Sc2Ge3 [Immm], (110) surface by r²SCAN -> work function φ 4.28 eV
IrTe2 [P-3m1], (0001) surface by r2SCAN+rVV10 -> work function φ 5.15 eV; vs expt.: IrTe2 (P-3m1): work function 5.3 eV (single crystal, (001) face, 298 K, photoemission secondary-electron edge)
(110)-oriented VMo3 surface [Fm-3m] by r²SCAN -> work function φ 4.59 eV
Hf2MoAl3 [R-3m], (11-23) surface by r²SCAN -> work function φ 4.18 eV
(10-13)-oriented HfTa3C2 surface [P-3m1] by r²SCAN -> work function φ 3.79 eV
(111)-oriented Ni3Si surface [Pm-3n], without spin polarization by r²SCAN -> work function φ 4.84 eV
MnFe6Ge [Cmmm], (010) surface by r²SCAN -> work function φ 4.34 eV
(116)-oriented MoPd7 surface [I4/mmm] by r²SCAN -> work function φ 4.89 eV
(111)-oriented Hf2CuGe4 surface [Cmcm] by LDA -> work function φ 4.52 eV
Zr2Ir [I4/mcm], (100) surface by r²SCAN -> work function φ 3.76 eV
(010)-oriented SrPd4Si2 surface [Cmmm] by r²SCAN -> work function φ 1.85 eV
(210)-oriented Ti3P-type Ta3Si surface by r²SCAN -> work function φ 3.84 eV
(100)-oriented CaPtP surface [Pmc21] by r2SCAN+rVV10 -> work function φ 2.22 eV
(102)-oriented Sc2Hf3Ge4 surface [P21/c] by r²SCAN -> work function φ 3.85 eV
(110)-oriented TiTaN surface [P4/nmm] by r²SCAN -> work function φ 3.59 eV
(10-12)-oriented Zr4GeC3 surface [P63/mmc] by r²SCAN -> work function φ 3.39 eV